Simulation summary

## Au3NbTa (#63)
HSE06 results
volume: 17.4 Å³ per atom

## Ga3InPSb2As (#25), -1% uniaxial deformation along [001]
HSE06 results
volume: 26.4 Å³ per atom

## SnCd2ZnO4 (Imma)
HSE06 results
volume: 13.4 Å³ per atom

## TaGa (Cmcm)
BEEF-vdW results
volume: 16.6 Å³ per atom

## TiLi2F6 (#225)
vdW-DF2 results
volume: 12.8 Å³ per atom
expt.: TiLi2F6 (P42/mnm): volume = 10.64 Å³/atom (diffraction)

## LaCsTe2 (#194)
LDA results
volume: 40.0 Å³ per atom

## Tl2CaI4 (#12), under 2 GPa
r2SCAN results
volume: 37.2 Å³ per atom

## Ga3AsSb2 (#164)
PBEsol results
volume: 21.6 Å³ per atom

## GaZn2Rh6Hf3 (#71)
optB88-vdW results
volume: 15.5 Å³ per atom

## ordered Ge0.125Si0.875 (#8), (001)-plane biaxial strain: -2.4%
r2SCAN results
volume: 19.8 Å³ per atom

## Sc2Ba2O5 (#123), under 3 GPa
r2SCAN results
volume: 15.3 Å³ per atom

## Zr3Se2SH3Cl3 (#8)
r²SCAN+D3(BJ) results
volume: 17.6 Å³ per atom

## AuPt2Mg3 (#123), (110)-plane biaxial strain: +0.75%
PBEsol results
volume: 16.1 Å³ per atom

## Fe2CoPt6Ni3 (C2/m)
HSE06 results
volume: 13.8 Å³ per atom

## Zn4CdSe2Te3 (#160), +1% uniaxial deformation along [1-100]
Stillinger-Weber (force field) results
volume: 27.0 Å³ per atom

## GaMoY (#129)
r2SCAN results
volume: 20.2 Å³ per atom